According to r²SCAN+rVV10, alpha-GeSe (Pnma) (-0.75% uniaxial strain along [010]) has a calculated smallest direct gap of 0.955 eV. Measurements on unstrained GeSe (orthorhombic layered, Pnma) find a smallest direct gap of 1.21 eV (300 K, photoreflectance).

At the GW (G0W0@r²SCAN) level, K2CdSnCl6 (R3) shows a calculated smallest direct gap of 4.698 eV.

According to hybrid DFT (HSE06), Tl4SiGeS10 (P1) (cell parameters taken from In4SiGeS10) has a calculated smallest direct gap of 1.986 eV.

At the DFT-PBEsol level, tetragonal strontium zirconium trioxide (at p = 12 GPa) shows a calculated smallest direct gap of 3.841 eV.

According to hybrid DFT (HSE06), BaCu2O2 (I4_1/amd) (under biaxial strain of +3% in the (110) plane, other dimensions fixed) has a calculated smallest direct gap of 2.861 eV and a mean in-plane stress, positive in tension of 4.514 GPa.

At the r²SCAN+rVV10 level, rutile SnO2 (P42/mnm) (-0.8% uniaxial strain along [110]) shows a calculated smallest direct gap of 1.862 eV. Experiment gives unstrained SnO2 (P42/mnm) a band gap of 3.6 eV (bulk).

According to HSE12, MgPb4S3Se2 (R3m) has a calculated smallest direct gap of 1.831 eV and a hole mass (harmonic mean over directions) of 0.885 m_e.

According to revPBE0, BaRa2Ga3Si3H3 (R3) (cell parameters taken from BaRa2Al3Si3H3) has a calculated smallest direct gap of 2.098 eV.